compound  symmetry  method  remark  result  experiment
Ba$_{3}$(BO$_{3}$)P  P6$_{3}$/mmc  GW (G0W0@r2SCAN)  -  theoretical band gap E$_{g}$ 2.90 eV  -
MgBC  P$\bar{6}$m2  DFT (r2SCAN)  -  plasma energy (minimum over polarisation directions) 7.67 eV; integrated solar absorptance A$_{sol}$ of an optically flat surface 12 %; plasmonic FOM (−Re ε/Im ε) at 633 nm 13.01; reflectance at 633 nm 96 %; daylight transmittance at a film thickness of 10 nm 74 %; reflectance contrast between polarisations at 633 nm 2 points  -
HgGaBSe$_{4}$  I$\bar{4}$  r2SCAN+rVV10  -  formation energy from the elements -0.38 eV/atom  -
Cu$_{2}$Ga$_{3}$Se$_{4}$Br$_{3}$  Pm  r2SCAN+D4  or more  hole effective mass in the heaviest direction 50 mₑ  -
Li$_{9}$NS$_{3}$  Pm$\bar{3}$m  DFT (r2SCAN)  -  net spin moment 0.00 μ_B/atom  -
AgTcO$_{4}$  Pmn2$_{1}$  DFT (r2SCAN)  -  net spin moment 0.00 μ_B/atom  -
YPtP  P-6m2  hybrid DFT (HSE06)  -  net spin moment 0.00 μ_B/atom  -
SrAlTcO6  P312  hybrid DFT (HSE06)  -  theoretical minimum direct band gap 2.52 eV  -
Na$_{3}$OI  Pm$\bar{3}$m  r2SCAN+rVV10  -  calculated density 3.52 g cm⁻³; energy above the lowest-energy combination of other phases -3 meV/atom; energy of cohesion 2.98 eV/atom  -
ordered Zr$_{0.5}$Ti$_{0.5}$O$_{2}$  P2$_{1}$2$_{1}$2  hybrid DFT (HSE06)  -  theoretical band gap E$_{g}$ 4.35 eV  Zr0.5Ti0.5O2 (alloy, Pbcn): band gap = 3.65 eV (diffuse reflectance at room temperature)
dry ice (CO$_{2}$)  -  hybrid DFT (HSE06)  -  theoretical minimum direct band gap 8.63 eV  -
H20Si17O7F14  P1  the Bethe-Salpeter equation (on r2SCAN's bands)  -  total oscillator strength of the lowest bright exciton 4.43 per nm³; E(S$_{1}$) − E(T$_{1}$) 462.7 meV; lowest bright exciton oscillator strength for optimally polarised light 13.3 per nm³; BSE binding energy of the lowest singlet exciton 1.406 eV; energy of the first bright exciton relative to the lowest singlet exciton 0.000 meV; energy difference ΔE between the first non-dark singlet state and the lowest singlet state 0.000 meV  -